DFT results

Task: estimate the r2SCAN result for the (11-20) surface of KAsF6 in R-3m (3.7 Å film).
Answer: ionization energy 9.87 eV

Q: What does HSE12s give for the (11-20) facet of Cl₆CsRe in R-3 (4.7 Å film) (remark: doubtful: this k-mesh is coarse for a metal)?
A: The ionization energy is 7.64 eV.

Q: What does r2SCAN+SOC give for the (010) facet of BiSbSc₂ in Pbcm (7.2 Å film)?
A: The ionization energy is 4.61 eV.

Task: estimate the mBEEF result for the (11-20) facet of Cd₂CsP₂Rb in P-3m1 (6.6 Å film).
Answer: ionization energy 3.87 eV

In experiments on BaCuSeF (P4/nmm), the ionisation energy is 5.17 eV (film, XPS/UPS).
Q: What does r2SCAN give for the (100) surface of BaCuSeF in P4/nmm (4.2 Å film)?
A: The ionization energy is 3.64 eV.

Q: What does optPBE-vdW give for the (11-20) facet of Cd₅S₃Te₂ in R3m (4.3 Å film)?
A: The ionization energy is 5.84 eV.

Q: What does r2SCAN give for the (010) facet of Fr₂I₅Tl₃ in C2/m (10.1 Å film)?
A: The ionization energy is 4.98 eV.

Q: What does BLYP give for the (11-20) facet of Ga₄NP₂Sb in P3m1 (7.6 Å film)?
A: The ionization energy is 4.54 eV.

Q: What does HSE06 give for a (001)-cut slab of F₂Fe (about 10 Å thick, with H for the outermost F) (remark: doubtful: the result may owe much to the strain of another method's geometry)?
A: The ionization energy is 4.89 eV.

Q: What does r2SCAN give for the (110) facet of Fe₂O₆SrZr in Pmn2₁ (8.8 Å film) (remark: not the ground state)?
A: The ionization energy is 3.87 eV.

Task: estimate the LDA result for a sheet of CoI3 in R-3 (1 layer).
Answer: ionization energy 5.56 eV

Q: What does HSE06 give for the (100) facet of MgO₂Zn in Pmmn (9.0 Å film)?
A: The ionization energy is 5.87 eV.

Task: estimate the HSE06@PBE result for the (100) surface of Ge4Si in C2/m (11.5 Å film, hydrogen-capped).
Answer: ionization energy 4.88 eV

Task: estimate the r2SCAN result for the (010) facet of Bi₃InSe₆ in P2₁/m (4.1 Å film).
Answer: ionization energy 5.81 eV

Task: estimate the r2SCAN+rVV10 result for the (100) facet of Br₇Mn₂Rb₃ in I4/mmm (7.9 Å film) (remark: not the ground state).
Answer: ionization energy 4.75 eV

Task: estimate the r2SCAN result for the (010) facet of SSe₂Sr₃ in Immm (12.3 Å film).
Answer: ionization energy 4.69 eV

Q: What does HISS+SOC give for a 2D sheet of AuBr₄Tl in C2/m (2 layers)?
A: The ionization energy is 7.56 eV.

Q: What does r2SCAN give for the (100) facet of BrO₄Rb in Pnma (9.4 Å film)?
A: The ionization energy is 7.33 eV.

Q: What does r2SCAN+D3(BJ)-ATM+SOC give for a 2D sheet of In₂SSe in Pmn2₁ (3 layers)?
A: The ionization energy is 5.96 eV.

Task: estimate the r2SCAN+D3(BJ) result for a sheet of VSnS4 in Pmn21 (1 layer) (remark: doubtful).
Answer: ionization energy 6.24 eV

Task: estimate the LDA result for the (010) facet of AsMgPSi in Cc (16.5 Å film).
Answer: ionization energy 5.45 eV

Task: estimate the r2SCAN result for the (110) facet of AgMgP in F-43m (4.3 Å film).
Answer: ionization energy 4.16 eV

Task: estimate the LDA result for a 2D sheet of Br₇Nb₃S in P3m1 (1 layer) (remark: doubtful).
Answer: ionization energy 6.12 eV

Q: What does MS0 give for a sheet of BiSF (remark: doubtful)?
A: The ionization energy is 7.23 eV.

Q: What does HSE06 give for the (010) surface of HgIn2PbCl4 in C2/m (8.7 Å film)?
A: The ionization energy is 5.72 eV.

Q: What does LDA give for a 2D sheet of HfSe₂ in R-3m (4 layers)?
A: The ionization energy is 5.52 eV.

Task: estimate the PBEsol result for the (110) facet of Pb₃SeTe₂ in P4/nmm (9.6 Å film).
Answer: ionization energy 4.47 eV

Task: estimate the r2SCAN+D3(BJ) result for a 2D sheet of CdI₃Li in C2/m (1 layer).
Answer: ionization energy 6.79 eV

Q: What does HSE06 give for the (11-20) facet of C₄HfSiTi₂ in P3m1 (6.7 Å film)?
A: The ionization energy is 4.31 eV.

Q: What does HSE12s give for the (11-20) surface of Hg2ZnTe3 in P3m1 (6.7 Å film)?
A: The ionization energy is 5.52 eV.

When CaF2 (Fm-3m) is measured, the ionisation energy is 11.96 eV (printed as work function, counted from valence band top).
Q: What does LDA give for the (311) facet of cubic CaF₂ (9.8 Å film)?
A: The ionization energy is 7.77 eV.

Q: What does HSE06 give for the (010) facet of HfIn₂O₇Si in Cm (4.4 Å film)?
A: The ionization energy is 7.20 eV.